r2SCAN run on Au4Si4Sr3 (Immm, no. 71) finished: volume = 22.3 Å3/atom
r2SCAN+rVV10 run on silicon monoselenide (C2/m, no. 12) finished: ρ = 3.39 g cm⁻³, energy relative to competing phases = 99 meV per atom, cohesion energy = 4.04 eV atom⁻¹
r2SCAN run on LaSbZr (P4/nmm, no. 129) (remark: the magnetic order is undecided) finished: highest magnetic moment on any atom = 0.22 μ_B, μ_0M_s = 0.09 T, Fermi-level spin polarization magnitude = 3 %, min(E_non-FM) − EFM = 2.4 meV per magnetic atom
r2SCAN run on B18FeW5 (P3m1, no. 156) finished: ρ = 8.99 g cm⁻³, energy relative to competing phases = 77 meV per atom, cohesion energy = 6.70 eV atom⁻¹, N(EF) = 0.15 per eV per atom
r2SCAN run on La3Zn3Al2 (Cmcm) finished: volume = 24.1 Å3/atom
PBEsol run on Rh2BiSb (P-6m2) finished: net magnetic moment μ = 0.00 Bohr magnetons per atom
r2SCAN+rVV10 run on AsCuO4Pb (P-1, no. 2) finished: net magnetic moment μ = 0.00 Bohr magnetons per atom
r2SCAN+rVV10 run on Ca2IrLa (Pnma, no. 62) finished: ΔEf = -0.38 eV atom⁻¹
a search for hops corrected in HSE06 (with a learned potential, which alone relaxed some or all structures) run on C2Ho2Se (C2/c, no. 15) finished: lowest barrier to long-range interstitial Cu migration with the HSE06 hybrid functional = 0.885 eV
r2SCAN run on Ag16Cu8O32P7Pd (P1, no. 1) (remark: the magnetic order is undecided) finished: net magnetic moment μ = 0.02 Bohr magnetons per atom
r2SCAN run on BaCuSi2O6 (I41/acd), neutral O vacancy, O-rich finished: E_form = 4.88 eV
r2SCAN run on Mo2IrB2 (Pnnm), (221) surface finished: surface energy = 2.49 J m⁻²
r2SCAN+rVV10, against HSE06's band edges run on K2Se2Sn (P2_1/c, no. 14), phosphorus atom occupying a selenium lattice site (P_Se) finished: acceptor transition level relative to the valence band maximum = 1.19 eV, depth ΔE of the deepest defect level from the closer of Ec and Ev = 0.52 eV
r2SCAN+rVV10 run on boron nitride (P6_3/mmc, no. 194) finished: volume = 9.5 Å3/atom [expt.: volume = 9.04 Å³/atom (diffraction)]
r2SCAN run on G-phase Al16Ni7Zr6(110) slab, non-spin-polarized finished: surface energy = 1.92 J m⁻²
the study of a defect in DD-RSH-CAM (with r2SCAN's lattice and size correction) run on Cd2GeP4Si (I-4, no. 82), vanadium interstitial finished: depth of the defect donor level below the conduction band edge (DD-RSH-CAM functional) = 0.26 eV, distance of the deepest charge transition level from the closer band edge, calculated with DD-RSH-CAM = 0.92 eV